First-principles data

Q: What does DFT (r2SCAN) give for the (310) facet of PdRe3Ti4 (#123)?
A: The surface energy is 2.90 J/m2.

Task: estimate the band alignment in G0W0 (on r2SCAN's bands) result for the (110) facet of BeHgS2 (#122).
Answer: ionisation energy by G0W0 7.06 eV and electron affinity by G0W0 at the most stable face 4.23 eV

Task: estimate the DFT (r2SCAN) result for FePt4 (I4/m).
Answer: magnetic moment 0.96 μB/atom

Task: estimate the DFT (r2SCAN) result for Sn2Cu3LiO6 (#12).
Answer: shear modulus 44 GPa and Young's modulus 116 GPa

Q: What does DFT (r2SCAN) give for Sn2TiCd2O8 (#12)?
A: The density is 6.23 g/cm³, the energy above competing phases is 78 meV/atom and the cohesive energy is 4.74 eV/atom.

Task: estimate the r2SCAN+U result for CoLi6As8O24 (#5).
Answer: formation energy -1.68 eV/atom

Task: estimate the DFT (r2SCAN) result for Hf10Y9N20 (#164).
Answer: magnetic moment 0.00 μB/atom

Task: estimate the r2SCAN+rVV10 result for GaFe2W2Sb (#122).
Answer: formation energy 0.20 eV/atom

Q: What does r2SCAN+rVV10 give for Ta2Hg2O7 pyrochlore?
A: The bulk modulus is 181 GPa.

Task: estimate the DFT (r2SCAN) result for TiZnGa2 (P4/mmm).
Answer: shear modulus 76 GPa and Young's modulus 187 GPa

Q: What does DFT (PBEsol) give for fluorite-type CoSi2?
A: The shear modulus is 75 GPa and the Young's modulus is 201 GPa.
Experiment gives it a Young's modulus of 160 GPa.

Task: estimate the DFT (r2SCAN) result for Th3B4O12 (#220).
Answer: shear modulus 40 GPa and Young's modulus 105 GPa

Q: What does r2SCAN+rVV10 give for BeLiB5As (#64)?
A: The shear modulus is 124 GPa and the Young's modulus is 292 GPa.

Q: What does DFT (r2SCAN) give for NbNa2AsO6 (#46)?
A: The volume is 12.6 Å³/atom.

Task: estimate the DFT (r2SCAN) result for TlNbV2O8 (P21/m).
Answer: formation energy -2.43 eV/atom

Task: estimate the DFT (r2SCAN) result for the (0001) facet of NiCo7 (#187) (slab: large).
Answer: adsorption energy of H2O by r2SCAN -0.44 eV, adsorption energy of NH3 by r2SCAN -0.84 eV and adsorption energy of H2O less that of NH3 by r2SCAN 0.40 eV

Task: estimate the DFT (r2SCAN) result for TaTiN2 (#160).
Answer: density 10.46 g/cm³, cohesive energy 7.10 eV/atom and states at Fermi level 0.361 per eV per atom

Q: What does vdW-DF-cx give for Lu2Sc2O6H2Se (#166)?
A: The formation energy is -2.79 eV/atom.

Task: estimate the r2SCAN+U result for NiCu16Ca7O32 (#5) (remark: the magnetic order is undecided).
Answer: magnetic moment 0.04 μB/atom

Task: estimate the DFT (r2SCAN) result for Co2FeAl (P4/mmm).
Answer: largest atomic moment 3.00 μB, magnetisation 1.32 T, size of the spin polarisation at Fermi level 55 % and lead of parallel spins over the best other order 5 meV per magnetic atom
When Co2FeAl (Fm-3m) is measured, the saturation magnetisation is 1.23 T (bulk). When CoFe0.5Al0.5 (Pm-3m) is measured, the ordered moment is 2.68 μB (film, 10 nm, for Fe, 300 K, XMCD sum rules).

Q: What does r2SCAN+rVV10 give for the (0001) facet of Pa3CsO8 (#166)?
A: The ionization potential is 3.95 eV.

Q: What does DFT (r2SCAN) give for Sn2Nb2C (#194)?
A: The density is 8.02 g/cm³, the cohesive energy is 5.73 eV/atom and the states at Fermi level is 0.372 per eV per atom.

Q: What does r2SCAN+rVV10 with independent particles and G0W0's gap, at 589 nm give for AlSbO4 (#33) (gap: G0W0, wavelength: 589, thickness: 500)?
A: The refractive index at 589 nm, if that lies below the direct gap is 1.86 and the birefringence at 589 nm, if that lies below the direct gap is 0.056.

Q: What does DFT (r2SCAN) give for HgGaO2 (C2/m)?
A: The formation energy is -1.25 eV/atom.